Experiment gives CuSiO3·H2O (R-3) a formation enthalpy of -324.8 kcal/mol for CuSiO3(H2O) (dioptase). rev-vdW-DF2 predicts that dioptase (CuSiO₃·H₂O) has an enthalpy of formation of -1.6 eV/atom.

HSEsol gives ferruccite (sodium tetrafluoroborate) a calculated direct gap E_g^dir of 10.65 eV.

optB86b-vdW predicts that cubic LaIn₃ (#221) has a V/N of 27 Å³/atom.

Measurements on KNbO3 (Pm-3m) find a C44 of 90 GPa (cubic, high-temperature cubic phase). optB88-vdW gives cubic KNbO₃ (potassium niobate) (#221) a C33 of 399 GPa, a C44 of 94.6 GPa and a C66 of 94.6 GPa.

As measured, Sb2Te2Se (R-3m) has a volume of 30.32 Å³/atom (302 K, diffraction). rVV10 gives tetradymite-type Sb2Te2Se (R-3m) a V/N of 33 Å³/atom.

Experimentally, BaZrO3 (Pm-3m) has a smallest direct gap of 4.86 eV (cubic perovskite, UV-visible transmittance). DFT-PBE predicts that cubic barium zirconate (#221) has a calculated direct gap E_g^dir of 3.40 eV.

DFT-PBEsol gives orthorhombic Rb₂CuCl₄ (rubidium tetrachlorocuprate) (#64) (remark: in its own antiferromagnetic order) a magnetic moment of 0.0 μ_B/atom.

Experiment gives VSi2 (P6422) a = 4.6, c = 6.4 Å (hexagonal). DFT-PBEsol predicts that C40 VSi2 (P6422) has a lattice parameter a of 4.524 angstrom and a c of 6.326 angstrom.

DFT-r2SCAN predicts that monoclinic RbAuI₃ (#12) has an enthalpy of formation of -0.8 eV/atom.

In the lab, GdRu2 (P63/mmc) shows a = 5.276, c = 8.904 Å (MgZn2 type (C14)). DFT-r2SCAN gives MgZn2-type GdRu₂ a lattice parameter a of 5.269 angstrom and a c of 8.993 angstrom.

In experiments on PdGa (P213), a = 4.89 Å (powder X-ray diffraction). DFT-r2SCAN predicts that cubic PdGa (#198) has a lattice parameter a of 4.909 angstrom.

Experiment gives Co (P63/mmc) a C33 of 358.1 GPa (single crystal, 300 K), a C44 of 75.5 GPa (hcp, single crystal, 298 K) and a C66 of 71 GPa (hcp, 298 K). vdW-DF3-opt2 gives hcp Co (P63/mmc) a C33 of 440 GPa, a C44 of 104 GPa and a C66 of 105 GPa.